DFT results

crystal, symmetry, system, expt., functional, remark, theoretical band gap [eV]
TiRuRhZn, -, "thin (110)-oriented layer, ≈9 Å thick, Rh → Ag substitution at the outermost Rh sites", -, HISS+SOC, -, 0.00
LaRuSi2, P2_1/m, "(010) surface plane, t_film = 6.1 Å", -, HSE, -, 0.00
Co2CuAgAl4, C222, -, -, HSE, -, 0.00
Sc5ZrAu4, P4/mmm, "(110) surface plane, t_film = 9.4 Å", -, GGA-PBEsol, -, 0.00
In3Al2B3P8, P222, -, -, MGGAC, -, 1.16
GaB3N4, P-43m, -, -, HSE, -, 5.02
MgSc2Au2, P4/mbm, "(100) surface plane, t_film = 7.6 Å", -, HSE, -, 0.00
Mg2LaAu4Zn, R-3m, -, -, HSE, -, 0.00
Cs2CaClI3, Immm, "(010) surface plane, t_film = 12.1 Å", -, HSE, -, 4.81
Cs3BiTe3, R3m, -, -, HSE, -, 1.70
Pt2Ga2Al, P-3m1, "(0001) surface, 10.3 Å film", -, r²SCAN, -, 0.00
MnV5B8, C2, -, -, HSE, -, 0.00
ZrVAg2Ga4, P4mm, -, -, GGA-PBEsol, -, 0.00
LiCN, Pnma, -, -, LDA, -, 5.40
SrTa2O6, P-31m, -, "SrTa2O6 (Pnma): band gap = 4.4 eV (powder, diffuse-reflection absorption spectroscopy)", HISS, -, 6.91
monoclinic FeAsO4, P2_1/c, "(001) surface plane, t_film = 11.0 Å", -, vdW-DF, not the ground state, 0.34
KRbCdCl2Br2, Cmcm, -, -, GGA-PBEsol, -, 2.83
ZnGa4As4S, R3m, "(11-20) surface plane, t_film = 6.0 Å", -, HISS+SOC, -, 1.25
Re2STe3, P-1, "two-dimensional crystal, layer number N = 1", -, HSE06+D3, -, 1.51
TaNb3As2P2, Cm, -, -, HSE, -, 0.00
NbCuAl, I4mm, "(110) surface plane, t_film = 12.2 Å", -, HSE, -, 0.00
Y6BiSe5, C2/m, "(010) surface plane, t_film = 18.4 Å", -, HSE, -, 0.00
Hg4Zn3Cd3S6Te4, Cm, -, -, SCAN0, doubtful, 0.43
Au3SnSb2, I4/mmm, "(100) surface plane, t_film = 6.0 Å", -, HSE, -, 0.00
Ca4IrCu, C2/c, "(001) surface plane, t_film = 8.0 Å", -, HISS, -, 0.00
Nb3WMo2, -, "thin (010)-oriented layer, ~8 Å thick ({100} of the parent tetragonal lattice), outermost Mo replaced by Cu", -, r²SCAN, -, 0.00
HfTiO4, P4/nbm, -, "HfTiO4 (orthorhombic, Pbcn): optical gap = 3.42 eV (film, annealed, indirect allowed transition, XPS Hf:Ti 0.38:0.62, optical absorption)", HSE, -, 4.63
Sc5CuSe5S3, Cm, -, -, GGA-PBEsol, -, 0.79
Ga3Al2NP4, Cm, "(010) surface plane, t_film = 3.7 Å", -, rMS-RPBEl, -, 2.59
RuCo2Al3, P4/mmm, "(110) surface plane, t_film = 8.2 Å", -, HSE, -, 0.00
In2CoNiSb2, -, "thin (11-20)-oriented layer, ≈9-Å-thick layer, film plane {110} in the underlying cubic frame, outermost Co exchanged for Ag", -, HSE, -, 0.00
MgY4Zn2Al, R-3m, "(10-10) surface plane, t_film = 7.3 Å", -, HSEsol, -, 0.00